{"compound": "cubic AlP", "system": "under uniaxial strain of +1% in the [111] direction", "method": "GFN1-xTB (tight binding)", "volume [A^3/atom]": 21.6}
{"compound": "Zr2Ag", "space_group": "I4/mmm", "method": "DFT-r2SCAN", "volume [A^3/atom]": 21.3, "measured": "volume 21.08 Å³/atom (diffraction)"}
{"compound": "tetragonal CaC2", "method": "MACE-MPA-0 (machine-learned potential)", "volume [A^3/atom]": 16.4, "measured": "CaC2 (P-1): volume 16.32 Å³/atom (diffraction)"}
{"compound": "LiBaAs", "space_group": "P-6m2", "method": "MS2", "volume [A^3/atom]": 27.0}
{"compound": "zircon-type ScPO4", "space_group": "I41/amd", "method": "AM05", "volume [A^3/atom]": 10.5, "measured": "volume 10.50 Å³/atom (diffraction)"}
{"compound": "SiSn", "space_group": "P3m1", "method": "GFN1-xTB (tight binding)", "volume [A^3/atom]": 27.3}
{"compound": "GaAs", "method": "GFN1-xTB (tight binding)", "volume [A^3/atom]": 24.1, "measured": "volume 22.59 Å³/atom (diffraction)"}
{"compound": "hcp Sr", "space_group": "P63/mmc", "method": "DFT-r2SCAN", "volume [A^3/atom]": 57.1, "measured": "Sr (Fm-3m): volume 56.32 Å³/atom (diffraction)"}
{"compound": "GaN", "method": "DFT-PBEsol", "volume [A^3/atom]": 11.4, "measured": "volume 11.52 Å³/atom (diffraction)"}
{"compound": "CaI2", "space_group": "Pnnm", "method": "DFT-PBE", "volume [A^3/atom]": 42.7}
{"compound": "TaNbSi", "space_group": "P3m1", "method": "DFT-PBEsol", "volume [A^3/atom]": 17.2}
{"compound": "AgAl3", "space_group": "Pm-3m", "method": "EAM (force field)", "volume [A^3/atom]": 16.7}
{"compound": "zinc-blende CdTe", "space_group": "F-43m", "system": "+2% biaxial strain in the (001) plane", "method": "DFT (LDA)", "volume [A^3/atom]": 32.9, "measured": "unstrained CdTe (F-43m): volume 34.01 Å³/atom (diffraction)"}
{"compound": "rhombohedral NaN3", "system": "-1.6% equibiaxial strain in (0001)", "method": "r²SCAN+rVV10", "volume [A^3/atom]": 13.5}
{"compound": "K2S", "space_group": "Fm-3m", "method": "DFT-PBE", "volume [A^3/atom]": 34.6, "measured": "volume 33.65 Å³/atom (diffraction)"}
{"compound": "NaCl-type LiH", "method": "DFT-PBE", "volume [A^3/atom]": 8.0, "measured": "volume 8.45 Å³/atom (diffraction)"}
{"compound": "BN", "space_group": "P-6m2", "system": "initial structure: P-6m2", "method": "rVV10", "volume [A^3/atom]": 9.0, "measured": "BN (F-43m): volume 5.91 Å³/atom (diffraction)"}
{"compound": "rock-salt MgSe", "space_group": "Fm-3m", "method": "PET-OMAD-S (machine-learned potential)", "volume [A^3/atom]": 20.2}
{"compound": "SrZn5", "space_group": "P6/mmm", "method": "DFT-PBEsol", "volume [A^3/atom]": 17.8, "measured": "SrZn5 (Pnma): volume 19.59 Å³/atom (diffraction)"}
{"compound": "double perovskite Cs2NaYBr6", "method": "DFT-PBEsol", "volume [A^3/atom]": 35.4, "measured": "volume 36.12 Å³/atom (diffraction)"}
{"compound": "TiSiC2", "space_group": "P3m1", "system": "under uniaxial strain of +0.75% in the [11-20] direction", "method": "PET-MAD-S 1.6 (machine-learned potential)", "volume [A^3/atom]": 11.8}
{"compound": "ThCr2Si2-type BaCu2S2", "system": "-1.5% equibiaxial strain in (001)", "method": "DFT-PBEsol", "volume [A^3/atom]": 18.0, "measured": "unstrained BaCu2S2 (Pnma): volume 19.51 Å³/atom (diffraction)"}
{"compound": "rock-salt SrSe", "system": "under uniaxial strain of +1.5% in the [001] direction", "method": "DFT-PBEsol", "volume [A^3/atom]": 30.1, "measured": "unstrained SrSe (Fm-3m): volume 30.23 Å³/atom (diffraction)"}
{"compound": "rock-salt RbH", "space_group": "Fm-3m", "method": "rSCAN", "volume [A^3/atom]": 26.7, "measured": "volume 27.50 Å³/atom (diffraction)"}
{"compound": "3R-CaSi2", "space_group": "R-3m", "method": "PET-OMat-S (machine-learned potential)", "volume [A^3/atom]": 22.6, "measured": "CaSi2 (P-3m1): volume 22.25 Å³/atom (diffraction)"}
{"compound": "Nb2C", "space_group": "P-3m1", "system": "P = 3 GPa", "method": "DFT-r2SCAN", "volume [A^3/atom]": 13.9}
{"compound": "Mo", "method": "LAK", "volume [A^3/atom]": 16.3, "measured": "volume 15.59 Å³/atom (diffraction)"}
{"compound": "Nb2GaC MAX phase", "space_group": "P63/mmc", "method": "DFT-PBEsol", "volume [A^3/atom]": 14.2}
{"compound": "Y3TlZn2", "space_group": "P-3m1", "method": "optB88-vdW", "volume [A^3/atom]": 24.1}
{"compound": "1T-SnS2", "system": "-1.6% equibiaxial strain in (0001)", "method": "PBE+D3", "volume [A^3/atom]": 23.1}
{"compound": "breithauptite (NiSb)", "system": "under uniaxial strain of +3% in the [0001] direction", "method": "DFT (LDA)", "volume [A^3/atom]": 16.5, "measured": "unstrained NiSb (P63/mmc): volume 17.22 Å³/atom (diffraction)"}
{"compound": "antifluorite Rb2Se", "method": "DFT-PBEsol", "volume [A^3/atom]": 41.8, "measured": "volume 42.97 Å³/atom (diffraction)"}